Calculated properties

Crystal; Symmetry; System; Functional; Calculated direct gap Eg,dir [eV]; experimental value
RbPbRhF6; F-43m, #216; under 6 GPa pressure; HSE; 4.358; -
Sr2SiO4; I4/mmm; -; DD-RSH-CAM; 7.783; -
SrLi2O2; I41/amd, #141; -; r²SCAN; 3.880; -
alpha-PbO2-type GeO2; -; -; r²SCAN; 2.717; GeO2 (rutile, P42/mnm): band gap 4.68 eV (10 K, optical absorption)